crystal & symmetry & system & method & cell volume per atom [Å3/atom] & measured \\
\hline
orthorhombic Au1 Cu1 Sn2 & Pmma, No. 51 & - & SevenNet-l3i5 (machine-learned potential) & 21.6 & - \\
trigonal Au1 Sb1 Se2 & P3m1, No. 156 & - & PBE & 30.4 & - \\
monoclinic Cd2 Mg1 Se1 Te2 & Cm, No. 8 & +3% [010] uniaxial strain & RPBE & 34.8 & - \\
monoclinic InSe & - & - & PBE+D3(BJ) & 25.9 & - \\
orthorhombic Al2 In1 Sb4 Sc1 & Pmm2, No. 25 & - & PBEsol & 32.0 & - \\
orthorhombic Ca1 O6 Ru2 Sr1 & Imm2, No. 44 & -0.75% [100] uniaxial strain & PBEsol & 11.6 & - \\
monoclinic Cu5 Pt1 & C2/m, No. 12 & - & SevenNet-0 (machine-learned potential) & 12.6 & - \\
MnP-type NiSi & Pnma & +0.5% biaxial strain in the (001) plane & PBEsol & 11.9 & unstrained NiSi (Pnma): volume 12.09 Å³/atom (diffraction) \\
delta′-NbN & P63/mmc & +0.5% biaxial strain in the (0001) plane & PET-OMat-S (machine-learned potential) & 11.0 & unstrained NbN (P63/mmc): volume 10.55 Å³/atom (diffraction) \\
hexagonal Ga1 Ge1 Li1 & P6$_{3}$mc, No. 186 & (0001) in-plane biaxial strain of +1% & rSCAN & 17.5 & unstrained Ga1 Ge1 Li1 (P63mc): volume 17.07 Å³/atom (diffraction) \\
cubic Mn2 Se4 Zn1 & Fd$\bar{3}$m, No. 227 & - & PBEsol & 20.4 & - \\
trigonal As1 In3 P2 & P3m1, No. 156 & (0001) in-plane biaxial strain of +1.5% & LDA & 26.1 & - \\